First-principles data

Crystal	Symmetry	Theory	Remark	Result	measured
Ca3Rh(CN)3	P63/m	DFT-HSE06	-	calculated direct gap E_g^dir 1.68 eV; calculated energy gap including spin-orbit interaction 1.29 eV	-
KPtPS4	I4/mcm, No. 140	r2SCAN+rVV10	-	atomic volume 26 Å³/atom	-
LaRuIn5	P4/mmm, No. 123	DFT-r2SCAN	-	stiffness matrix element C11 135 GPa; stiffness matrix element C12 38.0 GPa; stiffness matrix element C13 48.7 GPa; stiffness matrix element C33 123 GPa; stiffness matrix element C44 45.7 GPa; stiffness matrix element C66 40.6 GPa	-
Ba2Ir2In	Immm	DFT-r2SCAN	-	mean atoms-in-molecules (AIM) charge on Ba 1.16 e; mean atoms-in-molecules (AIM) charge on Ir -1.22 e; mean atoms-in-molecules (AIM) charge on In 0.12 e	-
Y4CoGa	C2/c, No. 15	DFT-r2SCAN	-	stiffness matrix element C46 0.6 GPa	-
Ti5Ni4Zn	P4/mmm, No. 123	DFT-r2SCAN	-	mean atoms-in-molecules (AIM) charge on Ti 1.25 e; mean atoms-in-molecules (AIM) charge on Ni -1.30 e; mean atoms-in-molecules (AIM) charge on Zn -1.03 e	-
Tl3W2Cl9	P63/mmc	r2SCAN+U+rVV10	-	Tl 6s orbital occupancy per atom 2.0; mean energy of the filled thallium 6s states measured from the valence band edge -3.72 eV; Tl 6p orbital occupancy per atom 0.7; W 5d orbital occupancy per atom 4.5; mean energy of the filled tungsten 5d states measured from the valence band edge -2.82 eV; Cl 3p orbital occupancy per atom 5.4	-
LiLa2MnSe5	Cmc21	DFT-r2SCAN	-	Mn quadrupolar coupling constant C_Q (absolute value) 18.9 MHz; highest NQR transition frequency for Mn 5.56 MHz	-
PdRh2Te6	P-31m	DFT-HSE06	-	calculated energy gap including spin-orbit interaction 0.00 eV	-
orthorhombic Sr2Si	Pnma, No. 62	DFT-r2SCAN	-	hull distance 0.0 meV atom⁻¹; cohesive energy 3.22 eV/atom; ρ_calc 3.37 g/cm³	-
ScTi2Al3	Imma	DFT-r2SCAN	-	V_zz(Sc) -0.30 ×10²¹ V/m²; Sc quadrupolar asymmetry parameter η_Q 0.26; Sc quadrupolar coupling constant C_Q (absolute value) 1.59 MHz; highest NQR transition frequency for Sc 0.338 MHz	-
La2Ru4Ge3P	P4mm, No. 99	DFT-r2SCAN	-	bare Drude plasma energy 3.70 eV; lowest bare plasma energy over all polarisations 3.11 eV; energy of the lowest plasmon mode 15.60 eV; opaque-surface solar absorptance α_sol 51 %; light transmittance τ_v of a 10 nm layer 28 %; hyperbolic bandwidth 0.00 eV	-
Dy2O3	R-3c, No. 167	DFT-r2SCAN	4f levels left out	pressure derivative of the band gap 1.2 meV/GPa; calculated ∂E_g/∂(ln V) -0.17 eV; calculated volume deformation potential of the minimum direct band gap -1.20 eV; bulk modulus of elasticity 148 GPa	Dy2O3 (Ia-3): bulk modulus = 144 GPa (powder, sonic resonance)
Y3Mg3AgAu2	P-62m, No. 189	DFT-r2SCAN	-	Mg–Ag nearest-neighbor distance 2.77 Å; Mg–Au nearest-neighbor distance 2.95 Å; Y–Au nearest-neighbor distance 3.06 Å	-
Ba2NiIrGa6	R-3m, No. 166	DFT-r2SCAN	-	plasma frequency ω_p 2.21 eV; root-mean-square Fermi velocity 2.93 ×10⁵ m/s; electrical resistivity times electron MFP 33.1 ×10⁻¹⁶ Ω m²; ω_p,min 2.08 eV; ħω_p (max) 2.27 eV; electrical resistivity times electron mean free path (ρ·λ) for transport along the best axis 32.2 ×10⁻¹⁶ Ω m²	-
Sc2ZrRu5B2	P4/mbm, No. 127	DFT-r2SCAN	-	Zr quadrupolar coupling constant C_Q (absolute value) 18.0 MHz; highest NQR transition frequency for Zr 5.39 MHz; V_zz(B) 0.05 ×10²¹ V/m²; B quadrupolar asymmetry parameter η_Q 0.56; B quadrupolar coupling constant C_Q (absolute value) 0.050 MHz; highest NQR transition frequency for B 0.026 MHz	-